- wolframite-type manganese molybdate in P2/c: r2SCAN meta-GGA atomic volume 11.3 A^3/atom [lab value: MnMoO4 (C2/m): volume = 14.23 Å³/atom (diffraction)]
- MgZnSi in P4_2/mmc, 1 + 1 superlattice: PET-OMat-S (machine-learned potential) atomic volume 19.5 A^3/atom
- Y10BC in P21/m, 2 + 2 superlattice: r2SCAN meta-GGA mean bond length at the C site for 6-fold coordination 2.474 Å, mean bond length at the B site for 6-fold coordination 2.583 Å
- HfNbCSe in P-6m2: PET-OMAD-S (machine-learned potential) formation energy -1.02 eV/atom
- Ta8MnFeP2 in P4/m, 2 + 2 superlattice: r2SCAN meta-GGA magnetic moment per atom 0.18 μB per atom
- MgHf2 in R-3m: GGA-PBEsol atomic volume 22.0 A^3/atom
- CeAuGe in P6_3mc: MVS (remark: doubtful: the cells may be in different spin or electronic states, so their differences needn't come from the stated change) magnetic moment per atom 0.34 μB per atom
- BaSi2 (barium disilicide) in P6/mmm: DFT-LDA mean density of states in a window of roughly ±0.4 eV centred on EF 0.509 states/eV per atom
- NiO2 (nickel dioxide), 2D sheet: LDA (VWN) theoretical lowest direct band-gap energy E_dir 1.487 eV
- Ga2PSb in Cm: r2SCAN meta-GGA theoretical energy gap 0.35 eV
- NiPtO4 in P-3m1, 1 + 1 superlattice: r²SCAN+rVV10 electron effective mass 1.13 m_0
- LaCePt8 in P4/mmm, 1 + 1 superlattice: HSE03 theoretical energy gap 0.00 eV